Simulation summary

compound, case, lab value, functional, volume [Å^3/atom]
face-centered cubic Rh, at 3 GPa, Rh (Fm-3m) at ambient pressure: volume = 13.75 Å³/atom (diffraction), LAK, 14.4